DFT results

Measurements on Hf0.5Ti0.5O2 (orthorhombic, Pbcn) find an optical gap of 3.42 eV (film, as deposited, indirect allowed transition, XPS Hf:Ti 0.48:0.52, optical absorption). PBE0 gives ordered Hf0.5Ti0.5O2 in Pmmm (+0.75% uniaxial strain along [010]) a calculated band gap of 4.14 eV.
Experimentally, Cd0.5Zn0.5S0.5Se0.5 (wurtzite, P63mc) has a band gap of 2.43 eV (film, 300 K, optical transmission). PBE+D3(BJ) gives CdZnSSe in P3m1 (+3.6% uniaxial strain along [0001]) a calculated band gap of 0.41 eV.
r2SCAN gives TaVRe2 in P2/m (on the lattice of TaNbRe2) a calculated band gap of 0.00 eV.
HSE06@PBE gives MgCdZnTe3 in P3m1 (+0.5% biaxial strain in the (0001) plane) a calculated band gap of 1.67 eV.
PBEsol predicts that Ta3SbS10 in Pmm2 has a calculated band gap of 0.00 eV.
Experimentally, GeS0.5Se0.5 (alloy, Pnma) has a band gap of 1.38 eV (polarised absorption and photoreflectance). B3PW91 gives ordered GeS0.5Se0.5 in Pmmn (remark: doubtful: the step to a band edge, which was taken from another method's bands, may not hold here) a calculated band gap of 1.12 eV.
PW91 gives rock-salt ZrC in Fm-3m (+1.6% biaxial strain in the (110) plane) a calculated band gap of 0.00 eV.
PBEsol gives Pt3Li in Pm-3m a calculated band gap of 0.00 eV.
PBE gives Zr2HfSiO8 in I-4m2 (on the lattice of Zr2TiSiO8) a calculated band gap of 4.37 eV.
HSE06 predicts that Na3As-type sodium phosphide has a calculated band gap of 1.13 eV.
PBEsol predicts that HgCdSSe in R3m (on the lattice of PbCdSSe) has a calculated band gap of 0.00 eV.
HSE06@PBE predicts that ordered Sn0.5Si0.5C in R3m has a calculated band gap of 1.74 eV.